Simulation summary

| formula | space group | case | functional | remark | result | experiment |
|---|---|---|---|---|---|---|
| EuCu5InAl6 | Imm2 | - | PBE+U | - | mean atomic volume 16.0 Å³ per atom | - |
| high quartz (SiO2) | - | +1.5% equibiaxial strain in (0001) | PBE | - | calculated min. direct gap 5.874 eV | unstrained SiO2 (P42/mnm): optical gap = 8.75 eV (single crystal, 290 K, optical absorption threshold) |
| Pb2ZrSnSe6 | Cm | - | r²SCAN | - | harmonic average of the effective mass of holes over crystal directions 1.058 m₀ | - |
| BiSbSe2 | P3m1 | - | PBE+D3(BJ) | - | formation energy per atom -0.24 eV per atom | - |
| ordered Zr0.5Ti0.5Ge | Pmma | shear strain of +3% between the [010] and [001] directions | PBEsol | - | avg. NN distance rNN 2.694 angstrom; shortest bond length from Ge to its first coordination sphere 2.694 angstrom; longest Ge–X distance (X = first-shell neighbor) 3.077 angstrom | - |
| WMo2C3 | P-6m2 | - | PBEsol | - | electronic DOS in a window of about ±0.2 eV centered on the Fermi energy 0.192 states/eV per atom; Hill shear modulus 267.8 GPa; Hill Young's modulus EH 652.0 GPa; C11 676.8 GPa; C12 235.6 GPa; C13 183.3 GPa | - |
| rocksalt LiCl | - | - | r2SCAN+D3(BJ) | - | formation energy per atom -2.15 eV per atom | formation enthalpy = -408.6 kJ/mol (298 K) |
| ZrSiO4 | P-4m2 | - | LDA | - | formation energy per atom -2.99 eV per atom | ZrSiO4 (I41/amd): formation enthalpy = -2024 kJ/mol (298 K, NIST-JANAF thermochemical tables) |
| HfZrNbN3 | P3m1 | - | PET-MAD-S 1.6 (machine-learned potential) | - | C44 162.0 GPa | - |
| Co3Fe | Pm-3m | - | PBEsol | - | electronic DOS in a window of about ±0.2 eV centered on the Fermi energy 1.115 states/eV per atom; average vF 3.159 10⁵ m/s; spin polarization P close to the Fermi level -53.74 %; maximum local spin moment 2.520 μB | - |
| BePbAs2 | R3m | uniaxial strain ∥ [11-20]: -3.6% | PBE | - | electronic DOS in a window of about ±0.2 eV centered on the Fermi energy 0.137 states/eV per atom; E_strained − E_unstrained 8.334 meV atom⁻¹; longitudinal stress in uniaxial tension (+) or compression (−) -2.955 GPa | - |
| HfTiS2Se2 | - | sheet | r²SCAN | - | IP 5.85 eV | - |
| V6CoCu | P-6m2 | - | MACE-MPA-0 (machine-learned potential) | - | mean atomic volume 12.9 Å³ per atom | - |
| TiO2 | P42/nmc | - | GW (G₀W₀@PBE) | - | calculated electronic band gap 3.79 eV | TiO2 (phase not stated): band gap = 3.04 eV |
| TiF2Cl2 | Cmmm | +0.5% equibiaxial strain in (010) | CHGNet 0.3.0+D3(BJ) (machine-learned potential) | - | mean atomic volume 23.3 Å³ per atom | - |
| orthorhombic CaHfO3 | - | - | LDA | - | harmonic average of the effective mass of holes over crystal directions 0.807 m₀ | - |
| ordered Mg0.75Zn0.25O | P-43m | -1.5% equibiaxial strain in (001) | PBE | - | calculated min. direct gap 2.655 eV | - |
| calcite LuBO3 | - | +2% equibiaxial strain in (0001) | r²SCAN | doubtful | E_strained − E_unstrained 7.329 meV atom⁻¹ | - |
| antiperovskite Ca3AuN | - | - | revTPSS | - | electronic DOS in a window of about ±0.2 eV centered on the Fermi energy 0.534 states/eV per atom | - |
| GeTiO3 | P4mm | - | PBEsol | - | density 4.538 g/cm3; avg. NN distance rNN 1.901 angstrom; a-axis length 3.715 angstrom; c 4.467 angstrom; Ge-site bond length averaged over the 8 nearest neighbours 2.498 angstrom | - |
| ordered Sn0.375Si0.625 | P-43m | uniaxial strain ∥ [111]: +2.4% | GFN1-xTB (tight binding) | - | lowest optical phonon frequency at Γ (imaginary shown as negative) 45.84 cm⁻¹ | - |
| cubic perovskite YAlO3 | - | - | r²SCAN | - | calculated electronic band gap 3.41 eV | - |
| Mn2NiCuSb2 | R3m | uniaxial strain ∥ [0001]: +1.6% | PBEsol | - | ⟨ε⊥⟩ -0.445 % | - |
| wurtzite ZnSe | P63mc | uniaxial strain ∥ [0001]: -0.8% | Stillinger-Weber (force field) | - | mean atomic volume 22.7 Å³ per atom | unstrained ZnSe (P63mc): volume = 22.39 Å³/atom (diffraction) |